DFT results

Crystal  Space group  Case  Method  Result  experiment
TiSnSSe3  Cm  -1% biaxial strain in the (100) plane  r2SCAN  mean density of states in a window of roughly ±0.2 eV centred on E_F 0.216 states/eV per atom  -
PbIn2F4  I4/mmm, No. 139  -  G0W0+BSE  median energy of optical transitions 4.176 eV  -
YMg2PO6  R3, No. 146  -  SevenNet-l3i5 (machine-learned potential)  volume per atom 10.6 Å³ per atom  -
Hg2Mg2SSe3  R3m, No. 160  -  HSE06  theoretical density 5.530 g/cc; average distance from each atom to its closest neighbor 2.564 Å; a 4.252 Å; c lattice constant 41.35 Å; mean Mg-site bond distance (CN = 4) 2.569 Å  -
ZnCu2GeTe4  I-42m, No. 121  biaxially strained by +0.5% in the (110) plane  vdW-DF-cx  strain energy per atom 0.429 meV/atom; mean biaxial stress (tension positive) 0.468 GPa  -
Sn2Ni2Pd7Sb  P-3m1, No. 164  pressurized to 4 GPa  PBEsol  mean density of states in a window of roughly ±0.4 eV centred on E_F 0.520 states/eV per atom  -
theta-alumina  -  +3.38% [100]/[010] shear strain  HSE06+BSE  refractive index n at 589 nm with electron-hole interaction 1.803  unstrained Al2O3 (phase not stated): refractive index = 1.768 (wavelength and polarisation not clearly stated)
LiKSe  P4/nmm, No. 129  -  r2SCAN  volume per atom 24.3 Å³ per atom  volume = 24.62 Å³/atom (diffraction)